Within PET-MAD-S 1.6 (machine-learned potential), ordered Ba$_{0.5}$Sr$_{0.5}$TiO$_{3}$ (No. 44) is found to have an atomic volume of 12.5 Å³ per atom. The neutral tellurium self-interstitial in Pd$_{2}$SbTe$_{3}$ (No. 147) (36-atom host supercell, chemical potentials taken from the elemental phases) was studied in PBEsol (remark: doubtful), where its E$_{f}$ equals 1.71 eV. Within PBEsol, sulfur on the bromine site (site 1 of 2) in Na$_{2}$PbMnBr$_{6}$ (No. 146) (1 out of 18) is found to have a net magnetic moment of the simulation cell (spin only) of 14 μB and a maximum spin magnetic moment on a single atom of 4.440 μB. Within r2SCAN+D3(BJ), a sheet of In2Ga2S3Se (Cm) (2 layers) (remark: doubtful) is found to have a valence band maximum below the vacuum level of 6.23 eV. K$_{6}$O$_{2}$Se (No. 162) was studied in MACE-MPA-0 (machine-learned potential), where its ΔH$_{f}$ equals -1.06 eV atom⁻¹. Within PBEsol, ordered Sr$_{1.5}$Ca$_{0.5}$PdNiAs$_{4}$ (No. 8) is found to have a ΔH$_{f}$ of -0.77 eV atom⁻¹. LiTaO2 (P63/mmc) was studied in PBEsol, where its bulk modulus B$_{0}$ equals 173 GPa. In experiments on bulk NiS2 (cubic pyrite, Pa-3), the band gap is 0.5 eV (optical spectroscopy). a NiS$_{2}$(100) slab (No. 58) (thickness t = 4.5 Å) was studied in HSE06, where its computed energy band gap equals 0.00 eV. A neutral Al vacancy (next to 4 Sb) in GaAlAsSb (P-4m2) (32-atom cell, from the pure elements) was studied in BEEF-vdW (remark: doubtful: it includes the strain energy of another functional's geometry), where its E$_{f}$ equals 1.57 eV. Within HSE06, an Ir$_{8}$Pt(100) slab (No. 139) (thickness t = 12.2 Å) is found to have an E$_{vac}$ − E$_{F}$ of 4.70 eV. Within PBEsol, Ca3Co4Ga2 (C2/m) is found to have a computed energy band gap of 0.00 eV. Within r2SCAN, the (001) surface of Lu2Pt (Pnma) (12.7 Å film) is found to have a density of electronic states g(E) within roughly 0.2 eV on either side of the Fermi level of 0.920 states/eV per atom. Within optB88-vdW, yttrium on the scandium site in Mg$_{7}$Sc (No. 225) (1 out of 8) is found to have a density of electronic states g(E) within roughly 0.4 eV on either side of the Fermi level of 0.715 states/eV per atom. a Nb$_{2}$Co$_{3}$Zn$_{2}$(0001) slab (No. 166) (thickness t = 19.0 Å) was studied in PBEsol, where its surface energy per unit area equals 1.25 J/m². Within HSE06, CaMg$_{3}$La$_{2}$Pt$_{4}$ (No. 21) (remark: doubtful: it includes the strain energy of another functional's geometry) is found to have a ΔH$_{f}$ of -0.93 eV atom⁻¹. La6AuAg (C2/m) was studied in r2SCAN, where its density of electronic states g(E) within roughly 0.4 eV on either side of the Fermi level equals 1.246 states/eV per atom.